Calculated properties

- FeCoNi2B4 in #6, -1.5% uniaxial strain parallel to [100]: DFT (r2SCAN) lattice constant a 3.832 Å, lattice constant b 2.996 Å, lattice constant c 5.368 Å, density 7.422 g/cm³, mean distance to the nearest neighbour 1.933 Å, shortest distance from Co to its first shell of neighbours 2.087 Å
- 15R-ZnS: hybrid DFT (HSE06) lattice constant a 3.839 Å, lattice constant c 47.13 Å, density 4.035 g/cm³, mean distance to the nearest neighbour 2.352 Å, shortest distance from Zn to its first shell of neighbours 2.350 Å, longest distance from Zn to its first shell of neighbours 2.357 Å; vs experiment: a = 3.82, c = 46.8 Å (15R, hexagonal axes); ZnS (α, P63mc): density = 4.087 g/cm³
- YbMn2Ge2 in I4/mmm, -1.6% biaxial strain in the (001) plane: DFT (r2SCAN) (remark: not the ground state) lattice constant a 4.085 Å, lattice constant c 10.97 Å, density 7.766 g/cm³, mean distance to the nearest neighbour 2.647 Å, shortest distance from Yb to its first shell of neighbours 3.151 Å, longest distance from Yb to its first shell of neighbours 3.420 Å; vs experiment: unstrained YbMn2Ge2 (I4/mmm): a = 4.043, c = 10.941 Å (diffraction)
- Ni3Al2 in #127, under 6 GPa pressure: DFT (r2SCAN) lattice constant a 6.598 Å, lattice constant c 2.658 Å, density 6.603 g/cm³, mean distance to the nearest neighbour 2.349 Å, mean distance from the Al site to its first shell of neighbours 2.310 Å
- TlAlPo2 in #140, +3% equibiaxial strain in (001): hybrid DFT (HSE06) lattice constant a 9.054 Å, lattice constant c 6.892 Å, density 7.634 g/cm³, mean distance to the nearest neighbour 2.920 Å, shortest distance from Tl to its first shell of neighbours 3.446 Å, longest distance from Tl to its first shell of neighbours 3.788 Å
- TaFeP in Pnma: DFT (r2SCAN) lattice constant a 6.085 Å, lattice constant b 3.569 Å, lattice constant c 6.882 Å, density 11.90 g/cm³, mean distance to the nearest neighbour 2.345 Å
- CoPtNi2Si4 in I4mm, +2.4% biaxial strain in the (001) plane: DFT (r2SCAN) lattice constant a 3.748 Å, lattice constant c 13.96 Å, density 8.193 g/cm³, mean distance to the nearest neighbour 2.317 Å, shortest distance from Ni to its first shell of neighbours 2.308 Å, longest distance from Ni to its first shell of neighbours 2.310 Å
- EuCu9Sn4 in #140: PBE+U lattice constant a 8.720 Å, lattice constant c 12.52 Å
- CdSn3O4 in #107: r2SCAN+D3(BJ) lattice constant a 5.376 Å, lattice constant c 9.139 Å, density 6.695 g/cm³, mean distance to the nearest neighbour 2.187 Å
- Sr4PdAu3 in #25, +1.5% uniaxial strain parallel to [001]: DFT (r2SCAN) lattice constant a 4.303 Å, lattice constant b 4.642 Å, lattice constant c 11.70 Å, density 7.449 g/cm³, mean distance to the nearest neighbour 3.075 Å, shortest distance from Au to its first shell of neighbours 2.875 Å
- V6MnCo in #65, under 10 GPa pressure: DFT (r2SCAN) lattice constant a 5.726 Å, lattice constant b 17.18 Å, lattice constant c 5.727 Å, density 7.421 g/cm³, mean distance to the nearest neighbour 2.470 Å, shortest distance from V to its first shell of neighbours 2.460 Å
- Ga5AlAs4Sb2 in #156, +2.4% equibiaxial strain in (0001): DFT (r2SCAN) lattice constant a 4.206 Å, lattice constant c 20.19 Å, density 4.933 g/cm³, mean distance to the nearest neighbour 2.508 Å, shortest distance from Al to its first shell of neighbours 2.537 Å, longest distance from Al to its first shell of neighbours 2.681 Å